Computed values

[PET-OMAD-S (machine-learned potential)] trigonal In₂GaS₃ (space group P3̄m1) (remark: without LO-TO splitting): highest zone-center phonon = 190 cm-1
[AM05] cubic VFeBi (space group F4̄3m) (remark: without LO-TO splitting): highest zone-center phonon = 256 cm-1
[DFT (PBEsol)] cubic RuTiAl₂ (space group Fm3̄m) (remark: without LO-TO splitting): highest zone-center phonon = 346 cm-1
[PET-MAD-S 1.6 (machine-learned potential)] tetragonal CuGa (space group P4/mmm) (remark: without LO-TO splitting): highest zone-center phonon = 185 cm-1
[rigid-ion Morse (force field)] tetragonal Sr₂ZrSnO₆ (space group I4/m) (remark: without LO-TO splitting): highest zone-center phonon = 903 cm-1
[PET-OMat-S (machine-learned potential)] hcp Co (space group P63/mmc), at 20 GPa (remark: without LO-TO splitting): highest zone-center phonon = 381 cm-1
[DFT-LDA] trigonal Cd₂PI (space group P3m1), (0001) plane strained biaxially by -1.6% (remark: without LO-TO splitting): highest zone-center phonon = 308 cm-1
[DFT (PBE)] O3-type sodium chromium disulfide (space group R3̄m), (0001) plane strained biaxially by -3% (remark: without LO-TO splitting): highest zone-center phonon = 332 cm-1
[MACE-MPA-0 (machine-learned potential)] trigonal HfWVC₃ (space group P3̄m1), pressurized to 10 GPa (remark: without LO-TO splitting): highest zone-center phonon = 673 cm-1
[DFT (PBE)] cubic In₄As₃P (space group P4̄3m) (remark: doubtful; without LO-TO splitting): highest zone-center phonon = 277 cm-1
[PET-OMat-S (machine-learned potential)] tetragonal PtNiCu₆ (space group P4/mmm) (remark: without LO-TO splitting): highest zone-center phonon = 248 cm-1
[MACE-MPA-0 (machine-learned potential)] rock salt indium nitride, +1.6% strain applied along the [001] axis (remark: without LO-TO splitting): highest zone-center phonon = 232 cm-1 [experimental value: InN (F-43m): highest zone-centre phonon 457 cm⁻¹ (film, Raman scattering)]
[DFT (PBE)] In2SeS, sheet (remark: without LO-TO splitting): highest zone-center phonon = 262 cm-1
[DFT (PBE)] cubic NaMnF₃ (sodium manganese trifluoride) (space group Pm3̄m) (remark: not the ground state; without LO-TO splitting): highest zone-center phonon = 403 cm-1
[SevenNet-0 (machine-learned potential)] SnSe2, sheet (remark: without LO-TO splitting): highest zone-center phonon = 189 cm-1
[r2SCAN meta-GGA] GeSi5 (space group P3m1) (remark: without LO-TO splitting): highest zone-center phonon = 507 cm-1
[DFT (PBEsol)] tetragonal AuLi₂AsS₄ (space group P4̄2m) (remark: without LO-TO splitting): highest zone-center phonon = 379 cm-1
[DFT (PBEsol)] Al4PBi2Sb (space group Pmm2) (remark: without LO-TO splitting): highest zone-center phonon = 361 cm-1
[MACE-MPA-0 (machine-learned potential)] tetragonal Sr₂TaSnO₆ (space group P4/mmm) (remark: without LO-TO splitting): highest zone-center phonon = 581 cm-1
[PBE+D3(BJ)] rhombohedral InGaS₂ (space group R3m), (0001) plane strained biaxially by +2% (remark: without LO-TO splitting): highest zone-center phonon = 311 cm-1
[r2SCAN meta-GGA] rhombohedral Al₂AsSb (space group R3m) (remark: without LO-TO splitting): highest zone-center phonon = 364 cm-1
[PET-MAD-S 1.6+D3(BJ) (machine-learned potential)] tetragonal YSc₂InN₄ (space group I4/mmm), applied [110]–[001] shear of +6.75% (remark: without LO-TO splitting): highest zone-center phonon = 537 cm-1
[MACE-MPA-0 (machine-learned potential)] Hf4S7Te (space group R3m) (remark: without LO-TO splitting): highest zone-center phonon = 318 cm-1
[PBE+D3(BJ)] trigonal HgZnAsI (space group P3m1) (remark: without LO-TO splitting): highest zone-center phonon = 233 cm-1
[DFT (PBEsol)] MoSi2-type Hf2Cu (space group I4/mmm), -1.2% uniaxial strain along [001] (remark: without LO-TO splitting): highest zone-center phonon = 164 cm-1
[DFT (PBEsol)] In2PAs (space group P-4m2), -2% uniaxial strain along [001] (remark: without LO-TO splitting): highest zone-center phonon = 300 cm-1
[PET-MAD-S 1.6 (machine-learned potential)] tetragonal Pb₂InVO₆ (space group P4/mmm) (remark: without LO-TO splitting): highest zone-center phonon = 777 cm-1
[DFT (PBE)] CuPt-ordered InGaP2 (space group R3m), -3.6% biaxial strain in the (10-10) plane, other dimensions held (remark: without LO-TO splitting): highest zone-center phonon = 377 cm-1 [experimental value: unstrained InGaP2 (alloy, F-43m): highest zone-centre phonon 372 cm⁻¹ (infrared transmission)]
[r2SCAN meta-GGA] orthorhombic TaNbP₂ (space group Imm2), (010) plane strained biaxially by +1.2% (remark: without LO-TO splitting): highest zone-center phonon = 393 cm-1
[MACE-MPA-0 (machine-learned potential)] cubic CoRu (space group Pm3̄m) (remark: without LO-TO splitting): highest zone-center phonon = 178 cm-1
[PET-MAD-S 1.6 (machine-learned potential)] monoclinic SnSiGe₂O₈ (space group P2/m), applied [001]–[010] shear of +2.25% (remark: without LO-TO splitting): highest zone-center phonon = 873 cm-1
[DFT (PBE)] tetragonal Pt₅InAs (space group P4/mmm), in the unit cell of Pt₅InSi (remark: without LO-TO splitting): highest zone-center phonon = 244 cm-1